Calculated properties

TlMn$_{2}$Te$_{2}$ (I4/mmm, tetragonal) by r2SCAN → largest site-resolved magnetic moment 4.06 Bohr magnetons, μ$_{0M}$ 0.00 T, absolute value of the spin polarization at E$_{F}$ 0.0 %, E(lowest non-FM order) − E(FM) -123 meV per magnetic atom
bridgmanite (magnesium metasilicate) (Pnma, orthorhombic) by r2SCAN → total magnetic moment per atom 0.00 μB/atom
LiNbCo$_{2}$ (Fm$\bar{3}$m, cubic) by r2SCAN → total magnetic moment per atom 0.00 μB/atom
K$_{2}$Au$_{2}$TeSe (P$\bar{6}$2m, hexagonal) by PBE → ΔH$_{f}$ -0.69 eV atom⁻¹
BaCaSiO$_{4}$ (P3m1, trigonal) by r2SCAN → crystal density 4.39 g/cm3, decomposition energy (negative if stable) 47 meV per atom, atomization energy per atom 6.13 eV atom⁻¹
Mg2MnAl2N5 (C2) by r2SCAN+rVV10 → total magnetic moment per atom 0.20 μB/atom
PbMn2O4 (P-1) by r2SCAN+U+rVV10 → V/N 12.9 Å³ per atom
TlAgMn$_{2}$Te$_{4}$ (I$\bar{4}$, tetragonal) by r2SCAN+rVV10 → crystal density 5.96 g/cm3, atomization energy per atom 3.13 eV atom⁻¹
BaIn$_{2}$SnS$_{6}$ (C2/m, monoclinic) by PBE → V/N 28.4 Å³ per atom
MoSI (F-43m) by HSE06 → calculated direct band gap 1.95 eV
La3NiSb4Te2 (P4/nmm) by r2SCAN → crystal density 7.01 g/cm3, decomposition energy (negative if stable) 19 meV per atom, atomization energy per atom 4.35 eV atom⁻¹, N(E$_{F}$) 0.30 per eV per atom
RbNaIrO4 (P-1) by r2SCAN → V/N 16.1 Å³ per atom
La$_{3}$Al$_{2}$Ge$_{2}$ (Immm, orthorhombic) by PBE → V/N 26.3 Å³ per atom
K3FeO4 (Pnma) by r2SCANh → V/N 16.7 Å³ per atom [lab value: volume = 17.15 Å³/atom (diffraction)]
lead bismuth oxyiodide (P4/mmm, tetragonal), temperature: 300, doping: 20 by r2SCAN with spin-orbit coupling → n-type conductivity mass at 300 K and a doping level of 10²⁰ cm⁻³ 0.44 m₀, n-type PF_max (300 K, τ = 10 fs) 3.6 μW/(cm K²), best-axis power factor S²σ at optimal electron doping at 300 K for a relaxation time of 10 fs 5.4 μW/(cm K²), hole m*$_{cond}$ at p = 10²⁰ cm⁻³ and 300 K 1.20 m₀, p-type power factor maximised over carrier concentration at 300 K for a 10 fs scattering time 11.2 μW/(cm K²), peak thermoelectric power factor (PF) for holes along the most favourable axis at 300 K with a constant relaxation time of 10 fs 16.7 μW/(cm K²)
KCd$_{4}$As$_{3}$ (P4/mmm, tetragonal) by r2SCAN+rVV10 → G 10 GPa, Young's modulus (Y) 27 GPa